Computed values

Al4CN2O in I-42m, at 3 GPa
functional: r2SCAN
volume change: -1.531 %

SrO (strontia) in P6₃mc
functional: EV93
average ε_∞: 3.156
directionally averaged long-wavelength refractive index: 1.777
birefringence n_∥ − n_⊥ relative to the optic axis: 0.011
observed: SrO (Fm-3m): electronic permittivity = 3.31 (square of refractive index, labelled sodium D line), refractive index = 1.87 (at 589.3 nm, 293 K)

CaPd₂Al in Pmmn
functional: PBEsol
lowest q = 0 optical phonon frequency ν_opt (minus sign if imaginary): 78.49 cm⁻¹
e-ph coupling constant: 0.203
mean free path of electrons at 300 K: 16.73 nm

NbP₂ (niobium diphosphide) in C2/m
functional: PBEsol
computed electronic band gap: 0.00 eV

AlInGaBAs4 in Pm, at 6 GPa
functional: LDA
remark: without LO-TO splitting
ω_max(Γ): 619 cm⁻¹

NiCu₃Al₂ in P-3m1
functional: PET-OMat-S (machine-learned potential)
K_0: 129 GPa

RbK4AgO2Te in P4/mmm
functional: AK13
computed electronic band gap: 3.65 eV

CdAlAsO in Pca2₁
functional: r2SCAN
E_f: -1.10 eV per atom

Ba₂AgAu₄Bi₃ in P-4m2
functional: PBEsol+D3(BJ)
computed electronic band gap: 0.00 eV

ordered Zr₀.₅Ti₀.₅Te₂ in P2/m, +5.4% shear strain between [010] and [100]
functional: HSE06+D3(BJ)
computed electronic band gap: 0.00 eV

ordered Si₀.₁₂₅Ge₀.₈₇₅ in Pmm2
functional: rSCAN
computed electronic band gap: 0.48 eV

Ca₂CuO₃ (dicalcium cuprate) in Immm, -2% biaxial strain in the (100) plane
functional: CHGNet 0.3.0 (machine-learned potential)
energy relative to the unstrained structure: 8.858 meV/atom
mean in-plane normal stress in the tension-positive convention: -5.642 GPa

SrZrO₂Te in P4mm
functional: PBEsol
remark: doubtful
hole conductivity effective mass (directional harmonic mean): 0.793 m0

ScGa2N3 in Imm2
functional: PBEsol
Voigt–Reuss–Hill shear modulus: 62.81 GPa
Hill-averaged Young's modulus: 167.7 GPa
VRH Poisson's ratio: 0.335
speed of sound (longitudinal, polycrystalline): 7.048 km s⁻¹
polycrystalline transverse sound velocity: 3.510 km s⁻¹

β-cuprous mercuric iodide, -1.5% uniaxial strain along [001]
functional: LDA
volume: 30.9 Å³ per atom
observed: unstrained Cu2HgI4 (I-42m): volume = 32.45 Å³/atom (diffraction)

Hf₃TeSe in Cmcm
functional: rVV10
computed electronic band gap: 0.00 eV

Cu2ZnGeSeS3 in Cm
functional: PBEsol
polycrystalline transverse sound velocity: 2.655 km s⁻¹
elastic Debye temperature θ_D: 332.0 K

HgHf₂Ti in P4/mmm
functional: r2SCAN+SOC
E_f: -0.11 eV per atom

CsCO3 in R-3c
functional: HSE06
remark: without LO-TO splitting
ω_max(Γ): 1457 cm⁻¹

In₃AsS₂Se₄ in Cm
functional: HSEsol
computed electronic band gap: 1.07 eV

CaZn5Te6 in P3m1
functional: PBEsol
remark: without LO-TO splitting
ω_max(Γ): 245 cm⁻¹

Al3B2P3As2 in R3m
functional: r2SCAN
volume: 17.8 Å³ per atom

fcc gold, +3% biaxial strain in the (111) plane
functional: r2SCAN
phonon resistivity ρ_ph perpendicular to c at T = 300 K: 3.451 micro-ohm cm
phonon-limited electrical resistivity ρ_c at 300 K: 2.924 micro-ohm cm
e-ph coupling constant: 0.243
mean free path of electrons at 300 K: 27.44 nm
observed: unstrained Au (Fm-3m): resistivity = 2.35 μΩ cm (bulk), resistivity = 2.4 μΩ cm (bulk value), electron–phonon coupling constant = 0.13 (femtosecond pump-probe reflectivity)

Zr₂PdPt₃Al₂ in P3m1
functional: PBEsol
lowest q = 0 optical phonon frequency ν_opt (minus sign if imaginary): 70.88 cm⁻¹
phonon resistivity ρ_ph perpendicular to c at T = 300 K: 23.17 micro-ohm cm
phonon-limited electrical resistivity ρ_c at 300 K: 43.44 micro-ohm cm
e-ph coupling constant: 0.424
mean free path of electrons at 300 K: 5.394 nm